First-principles data

Task: estimate the r2SCAN+D4 result for CS2 in #64.
Answer: formation energy from the elements 0.30 eV atom⁻¹

Q: What does r2SCAN meta-GGA give for SrPbGeO4 in P212121?
A: The formation energy from the elements is -2.17 eV atom⁻¹.

Q: What does r2SCAN meta-GGA give for the vanadium iron hydride VFeH in #129?
A: The formation energy from the elements is -0.15 eV atom⁻¹.

Q: What does r2SCAN+U give for the lithium cobalt oxide LiCoO2 in #122?
A: The formation energy from the elements is -1.54 eV atom⁻¹.
Experiment gives LiCoO2 (R-3m) a formation enthalpy of -679.6 kJ/mol (powder, 300 K).

Task: estimate the r2SCAN+rVV10 result for LiH5TeO6 in #1.
Answer: formation energy from the elements -1.23 eV atom⁻¹

Q: What does HSE06 hybrid DFT give for the lead chloride PbCl2 in #225?
A: The formation energy from the elements is -1.23 eV atom⁻¹.
Measurements on PbCl2 (C23, Pnma) find a formation enthalpy of -359.1 kJ/mol (298 K).

Task: estimate the r2SCAN+D4 result for SiH3F in #14.
Answer: formation energy from the elements -0.82 eV atom⁻¹

Task: estimate the r2SCAN meta-GGA result for intermetallic LiYb2ZnIn2 in #187.
Answer: formation energy from the elements -0.42 eV atom⁻¹